- Au: r2SCAN meta-GGA bulk modulus B<sub>0</sub> 155 GPa [observed: bulk modulus = 180 GPa (fcc)]
- ZrGeO4 (space group P2/c): DFT (PBE) bulk modulus B<sub>0</sub> 164 GPa [observed: ZrGeO4 (I41/a): bulk modulus = 238 GPa (high-pressure angle-dispersive powder X-ray diffraction)]
- InGaSe<sub>3</sub> (space group P6<sub>3</sub>/mmc): PET-OMat-S (machine-learned potential) bulk modulus B<sub>0</sub> 52 GPa
- In<sub>4</sub>SbAs<sub>3</sub> (space group P-43m): PET-OMat-S (machine-learned potential) bulk modulus B<sub>0</sub> 45 GPa
- Sc2Sb2SeTe5 (space group Cm): PET-OMAD-S (machine-learned potential) bulk modulus B<sub>0</sub> 24 GPa
- InGaSb<sub>2</sub> (space group P3m1): PBEsol+D3(BJ) bulk modulus B<sub>0</sub> 51 GPa
- Ga<sub>3</sub>Al<sub>5</sub>N<sub>3</sub>As<sub>5</sub> (space group Cm): PET-OMat-S (machine-learned potential) bulk modulus B<sub>0</sub> 76 GPa
- 1T-HfSe<sub>2</sub> (space group P-3m1): optB88-vdW bulk modulus B<sub>0</sub> 35 GPa
- SnSi5C6 (space group P3m1): GFN1-xTB (tight binding) bulk modulus B<sub>0</sub> 200 GPa
- Sc<sub>2</sub>YLuO<sub>6</sub> (space group Pm): MACE-MPA-0 (machine-learned potential) bulk modulus B<sub>0</sub> 147 GPa
- Ag<sub>2</sub>InGaSe<sub>4</sub> (space group I-4): DFT (PBEsol) bulk modulus B<sub>0</sub> 57 GPa
- fcc Co: DFT (PBEsol) bulk modulus B<sub>0</sub> 243 GPa [observed: bulk modulus = 187 GPa (fcc)]
- PbSO4 (space group Pmn21): DFT (PBEsol) bulk modulus B<sub>0</sub> 46 GPa [observed: PbSO4 (Pnma): bulk modulus = 59 GPa (synchrotron X-ray diffraction in a diamond anvil cell)]
- Rb<sub>2</sub>LiInCl<sub>6</sub> (space group P4/mmm), fixed Cs<sub>2</sub>LiInCl<sub>6</sub> cell: PET-OMat-S (machine-learned potential) bulk modulus B<sub>0</sub> 11 GPa
- CuPt-type PtAg: PET-OMat-S (machine-learned potential) bulk modulus B<sub>0</sub> 159 GPa
- CsCl-type AuZn: PET-OMat-S (machine-learned potential) bulk modulus B<sub>0</sub> 109 GPa [observed: bulk modulus = 138.4 GPa (single crystal, from measured elastic constants)]
- ZrAgZnC2 (space group I-4m2): PET-OMAD-S (machine-learned potential) bulk modulus B<sub>0</sub> 103 GPa
- wurtzite CdO: CHGNet 0.3.0 (machine-learned potential) bulk modulus B<sub>0</sub> 93 GPa [observed: CdO (Fm-3m): bulk modulus = 140 GPa]
- TaVRh2 (space group P4/mmm): PET-OMat-S (machine-learned potential) bulk modulus B<sub>0</sub> 222 GPa
- CdZn<sub>4</sub>O<sub>5</sub> (space group I-4m2): SevenNet-0 (machine-learned potential) bulk modulus B<sub>0</sub> 122 GPa
- Cd<sub>2</sub>STe (space group R3m): DFT (PBE) bulk modulus B<sub>0</sub> 41 GPa
- KLuF4 (space group R-3m): DFT (PBEsol) bulk modulus B<sub>0</sub> 61 GPa
- Ag<sub>3</sub>Cl<sub>2</sub>Br (space group Immm): revPBE bulk modulus B<sub>0</sub> 30 GPa
- SnTe (space group Pm-3m): r2SCAN meta-GGA bulk modulus B<sub>0</sub> 42 GPa [observed: SnTe (Fm-3m): bulk modulus = 37.8 GPa (isotropic average of measured elastic constants)]
- ZnPbPAs (space group P3m1), fixed ZnSnPAs cell: DFT (PBEsol) bulk modulus B<sub>0</sub> 69 GPa
- Ta<sub>5</sub>NbN<sub>6</sub> (space group Pmm2): PET-OMAD-S (machine-learned potential) bulk modulus B<sub>0</sub> 312 GPa
- Hg<sub>4</sub>CdSeTe<sub>4</sub> (space group R3m): PET-OMAD-S (machine-learned potential) bulk modulus B<sub>0</sub> 42 GPa
- IrAl<sub>3</sub> (space group Pm-3m): DFT (PBEsol) bulk modulus B<sub>0</sub> 166 GPa
- Ag<sub>3</sub>SbO<sub>3</sub> (space group R3c): MACE-MPA-0 (machine-learned potential) bulk modulus B<sub>0</sub> 55 GPa
- TaNbMo2 (space group Cmm2): MACE-MPA-0 (machine-learned potential) bulk modulus B<sub>0</sub> 260 GPa
- Sn4SSe3 (space group Pmmm): DFT (PBEsol) bulk modulus B<sub>0</sub> 57 GPa
- SnZnS<sub>2</sub> (space group Cm): PBE+D3(BJ) bulk modulus B<sub>0</sub> 37 GPa